compound  symmetry  case  method  remark  result  measured
TaHf3Se6Te2  P2/m  -  r2SCAN  -  D(E) averaged from about 0.4 eV below to about 0.4 eV above EF 0.283 states/eV per atom  -
AgK3Br2  I4/mmm  -  MACE-MPA-0 (machine-learned potential)  -  elastic modulus C44 3.74 GPa; VRH Poisson's ratio 0.286; aggregate compressional wave velocity VP 2.604 km/s; speed of sound (shear waves, polycrystal) 1.425 km/s; elastic Debye temperature θD 139.0 K  -
PdSeO4  C2/c  +2.4% uniaxial strain along [100]  DD-RSH-CAM  -  computed bandgap energy 5.5 eV  -
defect stannite In2ZnSe4  -  -  N12  doubtful  static dielectric constant κ 11  -
VGeSi  I4mm  -  LDA  -  K0 173 GPa  -
Ta2AlTiC4  P2/m  -  PET-MAD-S 1.6 (machine-learned potential)  -  ΔEf -0.6 eV/atom  -
Rb3TaSe2Po2  Fmm2  -  rev-vdW-DF2  -  cell volume per atom 40 Å³/atom  -
2H-TaS2  P63/mmc  +3% uniaxial strain along [11-20], other dimensions held  r2SCAN+D3(BJ)-ATM  -  D(E) averaged from about 0.2 eV below to about 0.2 eV above EF 0.796 states/eV per atom; energy relative to the unstrained structure 10.87 meV atom⁻¹; applied uniaxial stress (σ > 0 for tension) 5.764 GPa  -
La2MgO4  Imma  -  HSE06  -  cell volume per atom 16 Å³/atom  -
V2AuCu  P4/mmm  -  PBEsol  -  product of resistivity and electron mean free path, averaged over directions 7.022 10⁻¹⁶ Ω m²; (ρλ)_ab 5.490 10⁻¹⁶ Ω m²; ρλ along the c-axis 15.88 10⁻¹⁶ Ω m²; VRH Poisson's ratio 0.317; aggregate compressional wave velocity VP 5.274 km/s; speed of sound (shear waves, polycrystal) 2.728 km/s  -
AgY  Cmcm  -  optB88-vdW  -  cell volume per atom 24 Å³/atom  AgY (Pm-3m): volume 23.70 Å³/atom (diffraction)
In2NAs  P3m1  -  r2SCAN  -  lattice constant a 3.889 Å; cell length c 6.563 Å; D_calc 6.155 g cm⁻³; average nearest-neighbor distance ⟨dNN⟩ 2.297 Å; shortest In nearest-neighbour distance 2.167 Å; maximum first-shell In–neighbour separation r_max 2.312 Å  -
Sc3CuGa5  P-62m  -  PBEsol  -  K0 97 GPa  -
PbGe4Si  P3m1  -  HSE06  -  D(E) averaged from about 0.2 eV below to about 0.2 eV above EF 0.051 states/eV per atom  -
ZnZr2Si  P4/mmm  -  PBEsol  without LO-TO splitting  highest-frequency Γ mode without LO–TO splitting 339 cm⁻¹  -
Al2GaZnLa  Imm2  -  PBEsol  -  intrinsic resistivity at 300 K 25 μΩ-cm  -